DFT results

Experiment gives GaAs (F-43m) a volume of 22.59 Å³/atom (diffraction). We ran r2SCAN+D3(BJ) on rock-salt GaAs [Fm-3m] and found that its cell volume per atom is 18.6 Å^3/atom.
We ran PBE on Ga₂In₃P₃As₂ [Imm2] and found that its cell volume per atom is 25.3 Å^3/atom.
We ran PBE on PbGeSiO₆ [P2] and found that its cell volume per atom is 18.1 Å^3/atom.
We ran SevenNet-l3i5 (machine-learned potential) on Ni₂SeS [P6̄m2] (uniaxial strain ∥ [11̄00]: +2%) and found that its cell volume per atom is 14.4 Å^3/atom.
When B₄NPAs₂ [Pmm2] is calculated with PBE+D3(BJ), the cell volume per atom is 14.8 Å^3/atom.
When Re₂TeMoO₁₂ [P4mm] is calculated with PBEsol, the cell volume per atom is 14.6 Å^3/atom.
We ran PBE on WSeO6 [Pmma] and found that its cell volume per atom is 14.5 Å^3/atom.
Measurements on unstrained Si3N4 (P63/m) find a volume of 10.39 Å³/atom (200 K, diffraction). When β-Si3N4 [P63/m] (-1.5% uniaxial strain along [0001]) is calculated with PET-OMat-S (machine-learned potential), the cell volume per atom is 10.5 Å^3/atom.
We ran PBEsol on ZrTaSi₂O₈ [Amm2] (at 1.5 GPa) and found that its cell volume per atom is 10.8 Å^3/atom.
When NaBH₄ [Cmcm] is calculated with PBE+D3(BJ) (remark: doubtful: the cell isn't fully relaxed), the cell volume per atom is 9.3 Å^3/atom.
We ran LDA on FeSi-type RuGe and found that its cell volume per atom is 13.8 Å^3/atom.
In the lab, CsI (Pm-3m) shows a volume of 47.62 Å³/atom (diffraction). We ran PBEsol+D3(BJ) on CsCl-type CsI [Pm3̄m] and found that its cell volume per atom is 42.6 Å^3/atom.